Compound; Symmetry; Case; Theory; Remark; Result; measured
Ti₇NbN₈; C2/m, No. 12; -; PET-OMAD-S (machine-learned potential); without LO-TO splitting; highest zone-center phonon 621 cm-1; -
Y₂Sc₃In₂N₇; R3m, No. 160; +0.5% biaxial strain in the (0001) plane; GGA-PBEsol; -; volume 12.5 Å³/atom; -
CsSnClBr₂; P4/mmm, No. 123; -; GGA-PBE; -; "shear modulus (Hill average) 9.12 GPa; Young's modulus (Hill average) 23.84 GPa; elastic constant C11 44.54 GPa; elastic constant C12 7.36 GPa; elastic constant C13 8.41 GPa"; -
Cs₂InBiCl₆; P4/mmm, No. 123; -; MACE-MPA-0 (machine-learned potential); -; "shear modulus (Hill average) 6.66 GPa; Young's modulus (Hill average) 17.94 GPa; elastic constant C11 49.78 GPa; elastic constant C12 6.67 GPa; elastic constant C13 6.90 GPa; elastic constant C33 37.42 GPa"; -
Ti₂Pt₂SiGe; P4̄m2, No. 115; -0.8% biaxial strain in the (001) plane; GGA-PBE; -; strain normal to the (001) plane 0.994 %; -
VSeTe; P6̄m2, No. 187; -2.4% biaxial strain in the (0001) plane; rev-vdW-DF2; -; magnetic moment 0.30 μB/atom; -
Na₂AgI₃; P3̄m1, No. 164; -; r²SCAN; -; lowest optical phonon at the zone centre (negative if imaginary) 38.11 cm⁻¹; -
MgGeN₂; P2₁/c, No. 14; -1% biaxial strain in the (010) plane; HSE; -; calculated smallest direct gap 3.783 eV; MgGeN2 (Pna21): band gap 4.28 eV (film, optical transmittance)
TaSi₅Ge₆; C2, No. 5; -; GGA-PBEsol; -; formation energy 0.29 eV/atom; -
Ta5Al2C3; R-3m; -; SevenNet-l3i5 (machine-learned potential); -; "elastic constant C44 83.54 GPa; Poisson's ratio (Hill average) 0.324; longitudinal speed of sound in a polycrystal 4.993 km/s; transverse speed of sound in a polycrystal 2.546 km/s; elastic Debye temperature 353.6 K"; -
Cr₆Fe₁₆Si₇; Fm3̄m, No. 225; -; GGA-PBE; -; largest spin moment on one atom 1.850 μB; -
rock-salt ScN; Fm3̄m, No. 225; -; MACE-MPA-0 (machine-learned potential); -; "shear modulus (Hill average) 163.7 GPa; Young's modulus (Hill average) 381.8 GPa; elastic constant C11 384.2 GPa; elastic constant C12 94.14 GPa; elastic constant C44 177.4 GPa; Poisson's ratio (Hill average) 0.167"; -
MgIn₂O₄; I4/mmm, No. 139; -; GGA-PBEsol; doubtful; density of states within about 0.2 eV of the Fermi level 0.051 states/eV per atom; -
HfNF; F4̄3m, No. 216; -; DFT-LDA; -; "lowest optical phonon at the zone centre (negative if imaginary) 269.7 cm⁻¹; mean electronic relative permittivity 6.101"; -
tetragonal BaTiO₃; P4mm, No. 99; +1.6% biaxial strain in the (100) plane; r2SCAN+D3(BJ); without LO-TO splitting; highest zone-center phonon 563 cm-1; unstrained BaTiO3 (tetragonal perovskite, P4mm): highest zone-centre phonon 520 cm⁻¹ (powder, 300 K, Raman spectroscopy)
KNaTa2O6; P4/mmm; -; SevenNet-l3i5 (machine-learned potential); -; bulk modulus 189 GPa; -